formula, space group, system, theory, remark, result, measured
Cs2PbSnBr6, P4/mmm, -, PET-OMAD-S (machine-learned potential), -, ΔE_f -1.4 eV/atom, -
In2S3, #166, "ε_biax = +1.5% in the (0001) plane, all other strains zero", PBE+D3(BJ), -, lowest zone-center optical phonon frequency (negative if imaginary) -94.24 1/cm, -
rhombohedral BiFeO3, R3c, -, GGA-PBE, not the ground state, net magnetic moment μ 0.8 Bohr magnetons per atom, "BiFeO3 (perovskite): saturation moment per atom = 0.01 μB (in a saturating field, 5 K, weak ferromagnetism of canted antiferromagnet, epitaxial film, SQUID magnetometry)"
CdHgTe2, P-4m2, -, DFT-LDA, -, polycrystalline shear modulus in the Voigt-Reuss-Hill approximation 15.34 GPa; isotropic Young's modulus in the Voigt–Reuss–Hill (VRH) scheme 41.53 GPa; elastic tensor component C11 72.31 GPa; elastic tensor component C12 28.40 GPa; elastic tensor component C13 41.10 GPa; elastic tensor component C33 58.79 GPa, -
SnSiTe, #129, -, rVV10, -, density of states within about 0.2 eV of the Fermi energy 0.478 states/eV per atom, -
ZrW5N6, #12, -, PET-OMat-S (machine-learned potential), -, volume per atom 11 Å3/atom, -
cubic perovskite SrHfO3, -, pressure: 2 GPa, rSCAN, without LO-TO splitting, ω_max(Γ) 616 1/cm, -
TaTi3Si3Ge, #25, "biaxial ε_∥ = -1.2%, (001) plane", AM05, -, theoretical band gap E_g 0.0 eV, -
FeCo2Ni4Au, #25, "biaxial ε_∥ = -2%, (100) plane", GGA-PBEsol, -, net magnetic moment μ 1.0 Bohr magnetons per atom, -
ordered Ag3CrO4Br0.5Cl0.5, #99, -, PET-OMat-S (machine-learned potential), -, volume per atom 17 Å3/atom, -
ordered Ga0.25Al0.75P0.5As0.5, #6, "+2.4% strain along the [001] axis, no transverse cell relaxation", GGA-PBEsol, -, lowest zone-center optical phonon frequency (negative if imaginary) 73.46 1/cm, -
ordered HfVSi1.5Ge0.5, #6, -, SevenNet-l3i5 (machine-learned potential), without LO-TO splitting, ω_max(Γ) 452 1/cm, -
ScBiAl2O6, #146, uniaxially strained by -1.6% along [1-100], PET-MAD-S 1.6+D3(BJ) (machine-learned potential), -, volume per atom 10 Å3/atom, -
PbGe4Si7, #8, -, GFN1-xTB (tight binding), without LO-TO splitting, ω_max(Γ) 436 1/cm, -
α-Sn, #227, -, GGA-PBEsol, -, Poisson's ratio (Voigt–Reuss–Hill average) 0.276; Vickers hardness predicted by an empirical model 3.347 GPa; polycrystalline longitudinal sound velocity 3.559 km/s; transverse elastic wave velocity in the polycrystal 1.981 km/s; Debye temperature from elastic constants 201.0 K, "Debye temperature = 210 K (gray); Sn (I41/amd): Poisson's ratio = 0.36, Vickers hardness = 5 kgf/mm², longitudinal speed of sound = 3.32 km/s (polycrystal, 295 K), transverse speed of sound = 1.67 km/s (polycrystal, 295 K)"
CrTaS4, P-6m2, at 1 GPa, LDA (VWN), -, theoretical band gap E_g 0.0 eV, -
ZnSiS3, #161, uniaxially strained by +1% along [0001], GGA-PBE, -, volume per atom 17 Å3/atom, -
ordered Zn0.5Cd0.5O, #123, "biaxial ε_∥ = +2.4%, (100) plane", GGA-PBEsol, -, volume per atom 12 Å3/atom, -
Li8SnO6, #148, "biaxial ε_∥ = +1%, (10-10) plane", GGA-PBEsol, -, theoretical E_g^dir 3.989 eV, -
Ba2Zn3As2O2, #139, -, GGA-PBEsol, -, ρ 6.487 g/cm3; mean distance to the closest neighbouring atom 2.426 Å; cell length a 4.143 Å, a = 4.22 Å
inverse perovskite Ba3PbO, Pm-3m, -, DFT-LDA, -, polycrystalline shear modulus in the Voigt-Reuss-Hill approximation 27.50 GPa; isotropic Young's modulus in the Voigt–Reuss–Hill (VRH) scheme 68.13 GPa; elastic tensor component C11 79.89 GPa; elastic tensor component C12 25.23 GPa; elastic tensor component C44 27.62 GPa; Poisson's ratio (Voigt–Reuss–Hill average) 0.239, -
ordered Mg0.5Zn0.5Te, #115, -, r2SCAN meta-GGA, -, theoretical band gap E_g 2.0 eV, -
hexagonal Gd2O3, P-3m1, -, CHGNet 0.3.0 (machine-learned potential), -, elastic tensor component C44 58.84 GPa; Poisson's ratio (Voigt–Reuss–Hill average) 0.369; polycrystalline longitudinal sound velocity 4.993 km/s; transverse elastic wave velocity in the polycrystal 2.273 km/s; Debye temperature from elastic constants 312.8 K, "Gd2O3 (C2/m): Debye temperature = 362 K (polycrystal, from elastic constants, sonic resonance); Gd2O3 (cubic, Ia-3): Poisson's ratio = 0.276 (293 K)"
ordered Zr0.5Ti0.5Si0.5Ge0.5, #6, pressure: 4 GPa, GGA-PBEsol, -, cell length a 2.918 Å; lattice parameter b 3.752 Å; unit-cell parameter c 5.903 Å; ρ 6.248 g/cm3; mean distance to the closest neighbouring atom 2.625 Å; distance from germanium to the closest atom in its first coordination shell 2.639 Å, -
ordered In0.125Ga0.625Sc0.25N, #111, -, PET-OMAD-S (machine-learned potential), -, volume per atom 13 Å3/atom, -
Sn3S5Se, #156, -, SevenNet-l3i5+D3(BJ) (machine-learned potential), -, ΔE_f -0.5 eV/atom, -
Cs2LiGaCl6, Fm-3m, -, GGA-PBEsol, without LO-TO splitting, ω_max(Γ) 286 1/cm, -
ZrC, #194, pressure: 15 GPa, r2SCAN meta-GGA, -, lowest zone-center optical phonon frequency (negative if imaginary) 229.7 1/cm, -
ordered Mo0.5W0.5S2, #187, -, PBE0@PBE, -, theoretical band gap E_g 1.9 eV, "Mo0.5W0.5S2 (alloy, P63/mmc): band gap = 1.4 eV (photoluminescence at ambient conditions)"
SrPbF4, #129, -, SevenNet-0+D3(BJ) (machine-learned potential), -, lowest zone-center optical phonon frequency (negative if imaginary) -80.53 1/cm, -
Sc2AgCuCl8, #81, "ε_biax = +4.5% in the (110) plane, all other strains zero", GGA-PBEsol, -, energy relative to the unstrained structure 4.456 meV atom⁻¹; average in-plane stress (tensile positive) 0.652 GPa, -
SrLaFeTiO6, #216, -, LAK, -, density of states within about 0.2 eV of the Fermi energy 0.544 states/eV per atom; spin polarisation of the electronic states near the Fermi level -36.20 %; highest spin moment of any atom 2.257 Bohr magnetons, -